crystal & space group & system & method & remark & result & experimental value \\
\hline
CsWBr6 & R-3m & +4.5% biaxial strain in the (0001) plane, other dimensions held & LDA & - & density of states within about 0.2 eV of the Fermi level 1.136 states/eV per atom; energy relative to the unstrained cell 20.86 meV/atom; mean in-plane stress, positive in tension 2.040 GPa & - \\
SnMnRb$_{2}$S$_{4}$ & I-42m & - & TASK & - & largest spin moment on one atom 4.531 μB & - \\
W$_{2}$V$_{2}$CN$_{3}$ & Pmm2 & - & PBEsol & - & resistivity at 300 K 30 μΩ cm & - \\
SrO & P6$_{3}$/mmc & - & PET-OMat-S (machine-learned potential) & - & mean lattice thermal conductivity at 300 K 18.78 W/(m K); lattice thermal conductivity across the c axis at 300 K 14.67 W/(m K); lattice thermal conductivity along the c axis at 300 K 27.02 W/(m K); mean lattice thermal conductivity at 300 K with a single isotope of each element 18.87 W/(m K) & SrO (Fm-3m): thermal conductivity 12 W/(m K) (300 K); SrO (cubic, Fm-3m): thermal conductivity 5 W/(m K) (293 K); SrO (rocksalt, Fm-3m): thermal conductivity 11 W/(m K) (270 K) \\
In$_{2}$Au & P4/mmm & - & AM05 & - & volume 23 Å³ per atom & In2Au (Fm-3m): volume 22.91 Å³/atom (diffraction) \\
TiHf$_{2}$Se$_{6}$ & C2/m & - & r2SCAN+rVV10 & doubtful: it includes the strain energy of another functional's geometry & energy of formation -1.5 eV per atom & - \\
KNaLi2Se2 & P4mm & - & r2SCAN0 & - & onset of strong absorption (10 per μm) 5.008 eV; reflectance at 589 nm 10.52 %; refractive index at 589 nm 1.960; extinction coefficient at 589 nm 0.000; refractive index at 193 nm 2.837; extinction coefficient at 193 nm 1.179 & - \\
Hf$_{3}$Ba$_{4}$O$_{10}$ & I4/mmm & under an applied pressure of 4 GPa & r²SCAN & - & lattice constant a 4.141 Å; lattice constant c 29.87 Å; density 8.070 g/cm³; mean distance to the nearest neighbour 2.233 Å; shortest distance from Ba to its first shell of neighbours 2.599 Å; longest distance from Ba to its first shell of neighbours 2.938 Å & - \\
MgTiCuPt & I-4m2 & on the lattice of MgTiIrPt & PBEsol & - & resistivity at 300 K 37 μΩ cm & - \\
Pb$_{2}$SeTe & Pmm2 & - & PBEsol0 & - & theoretical band gap 1.5 eV & PbSe0.5Te0.5 (alloy, Fm-3m): band gap 0.3 eV (300 K, optical gap) \\
Zn$_{2}$BeTe$_{3}$ & P3m1 & - & HSEsol & - & lowest optical phonon at the zone centre (negative if imaginary) 41.62 cm⁻¹ & - \\
MoNbAs$_{2}$ & P3m1 & - & HSE06 & - & volume 16 Å³ per atom & - \\